Computed values

TiV2Co9 (P-3m1) | r2SCAN | E$_{form}$: -0.08 eV atom⁻¹
Sc3InSe4 (P2/m) | r²SCAN+rVV10 | E$_{form}$: -1.70 eV atom⁻¹
I$_{2}$O$_{5}$ (P2$_{1}$/c) | r²SCANh | E$_{form}$: -0.17 eV atom⁻¹; vs expt.: formation enthalpy -158.1 kJ/mol
BiCuO2F (P4mm) | r2SCAN | E$_{form}$: -1.41 eV atom⁻¹
YReFe$_{2}$B$_{2}$ (R$\bar{3}$m) | r2SCAN | E$_{form}$: -0.25 eV atom⁻¹
LaAu$_{2}$InO$_{4}$ (P$\bar{3}$c1) | r2SCAN | E$_{form}$: -1.64 eV atom⁻¹
AuAl (I41/amd) | r2SCAN | E$_{form}$: -0.38 eV atom⁻¹; vs expt.: AuAl (phase not stated): formation enthalpy -18.5 kcal/mol, or -0.401 eV/atom (298 K)
Pd5Te4 (P21) | r²SCAN+rVV10 | E$_{form}$: -0.37 eV atom⁻¹
TiGeRuO$_{6}$ (P2$_{1}$/c) | r2SCAN | E$_{form}$: -2.10 eV atom⁻¹
HfIrBe$_{4}$ (F$\bar{4}$3m) | r2SCAN | E$_{form}$: -0.52 eV atom⁻¹
Sr$_{4}$O$_{2}$(SO$_{4}$)S (P$\bar{1}$) | r2SCAN | E$_{form}$: -2.55 eV atom⁻¹
Mn$_{5}$AgAs$_{2}$ (I4/mmm) | r²SCAN+rVV10 | E$_{form}$: -0.13 eV atom⁻¹
AgTiO$_{2}$ (C2/m) | r²SCAN+U | E$_{form}$: -2.43 eV atom⁻¹
NiBeSi (Pnma) | r2SCAN | E$_{form}$: -0.31 eV atom⁻¹
Mg$_{4}$SnO$_{5}$ (I4/mmm) | r²SCAN+rVV10 | E$_{form}$: -2.63 eV atom⁻¹
MnScN$_{2}$ (P$\bar{3}$m1) | r2SCAN | E$_{form}$: -1.07 eV atom⁻¹
LaSc$_{3}$InN$_{5}$ (P3) | r2SCAN | E$_{form}$: -1.52 eV atom⁻¹
Ru$_{2}$WO$_{7}$ (P2$_{1}$/c) | r²SCAN+rVV10 | E$_{form}$: -1.61 eV atom⁻¹
CuCd$_{3}$(O$_{2}$)$_{4}$ (P$\bar{1}$) | r²SCAN+U | E$_{form}$: -0.64 eV atom⁻¹
Sr$_{4}$O$_{3}$ (R$\bar{3}$m) | r2SCAN | E$_{form}$: -2.45 eV atom⁻¹
Nb$_{2}$V$_{10}$Au$_{3}$Hg (Pmmm) | PBEsol | E$_{form}$: 0.01 eV atom⁻¹
Pd$_{2}$Al$_{3}$O$_{7}$ (C2/m) | r2SCAN | E$_{form}$: -1.95 eV atom⁻¹
Ta$_{4}$Mn$_{5}$CoAl$_{2}$ (C2/m) | r2SCAN | E$_{form}$: -0.24 eV atom⁻¹
SrNbVO$_{6}$ (Pna2$_{1}$) | r2SCAN | E$_{form}$: -2.95 eV atom⁻¹
Al3BiTe6 (P-1) | r²SCAN+rVV10 | E$_{form}$: -0.35 eV atom⁻¹
Mo$_{9}$Si (P$\bar{1}$) | r2SCAN | E$_{form}$: -0.06 eV atom⁻¹
LaCu$_{3}$Sb$_{2}$ (C2/m) | r²SCAN+rVV10 | E$_{form}$: -0.53 eV atom⁻¹
AgAl$_{3}$O$_{5}$ (P$\bar{6}$m2) | r2SCAN | E$_{form}$: -2.69 eV atom⁻¹
Ag$_{2}$HfSiO$_{5}$ (P2$_{1}$2$_{1}$2$_{1}$) | r2SCAN | E$_{form}$: -2.31 eV atom⁻¹
Y$_{2}$Sb$_{6}$Si$_{2}$B$_{9}$N$_{9}$Te$_{6}$ (P3) | r²SCAN+D4 | E$_{form}$: -0.98 eV atom⁻¹
CuZn$_{2}$AlTe$_{4}$ (I$\bar{4}$2m) | r²SCAN+rVV10 | E$_{form}$: -0.47 eV atom⁻¹
CuBi3 (Pnma) | r²SCAN+rVV10 | E$_{form}$: 0.15 eV atom⁻¹